Computed values

| compound | symmetry | system | measured | functional | result |
|---|---|---|---|---|---|
| half-Heusler LiMgSb | F-43m | - | - | HSE | volume per atom 24.2 A^3/atom |
| Mg13TlPb5 | P4/mmm | - | - | r²SCAN | magnetic moment per atom 0.00 μB/atom |
| antiperovskite Ca3SnO | Pm-3m | - | - | r²SCAN | mass per unit volume 3.79 g/cm3; energy above the convex hull of competing phases -60 meV/atom; atomization energy per atom 4.28 eV per atom |
| SrP2O6 | C2221 | - | SrP2O6 (P21/c): volume = 13.76 Å³/atom (diffraction) | r²SCAN | volume per atom 14.1 A^3/atom |
| NaScI4 | Cmcm | - | - | HSE | computed minimum direct energy gap 3.87 eV |
| ZrSe2S | Pnma | compare: elements | - | RPBE | V_RPBE 28.69 A^3/atom; RPBE formation energy -1.066 eV per atom |
| Ta2Ir6B | Fm-3m, no. 225 | - | - | GGA-PBE | mass per unit volume 19.58 g/cm3; energy above the convex hull of competing phases 88 meV/atom; atomization energy per atom 7.93 eV per atom; DOS at EF 0.48 per eV per atom |
| Cr2ReO6 | P42/mnm | - | - | HSE | electronic band gap at the HSE06 level 1.37 eV |
| CeScSi-type GdTiGe | - | - | saturation moment per atom = 2.333 μB (polycrystal, 10 K, saturation magnetisation) | r²SCAN | largest local moment 7.31 μB; net magnetization 1.63 T; magnitude of the spin polarisation of the Fermi-level density of states 38 %; energy by which FM order is favored over the best competing order 51 meV per magnetic atom |
| double perovskite Cs2NaYBr6 | - | - | volume = 36.12 Å³/atom (diffraction) | r2SCAN+rVV10 | volume per atom 35.2 A^3/atom |
| LaAuAl | P-6m2, no. 187 | - | - | r²SCAN | volume per atom 24.3 A^3/atom |
| EuZnIO6 | P312, no. 149 | - | - | r²SCAN | volume per atom 12.9 A^3/atom |
| NaGaTe2 | I4/mcm, no. 140 | - | - | GGA-PBE | mass per unit volume 4.89 g/cm3; energy above the convex hull of competing phases 6 meV/atom; atomization energy per atom 2.72 eV per atom |
| KPtAu | Imma, no. 74 | - | - | r²SCAN | magnetic moment per atom 0.00 μB/atom |
| Hf2NbCo3 | P-3m1, no. 164 | - | - | r²SCAN | ΔEf -0.29 eV per atom |
| CsVO3 | Pbcm, no. 57 | - | - | r2SCAN+rVV10 | shear modulus 16 GPa; Young modulus 40 GPa |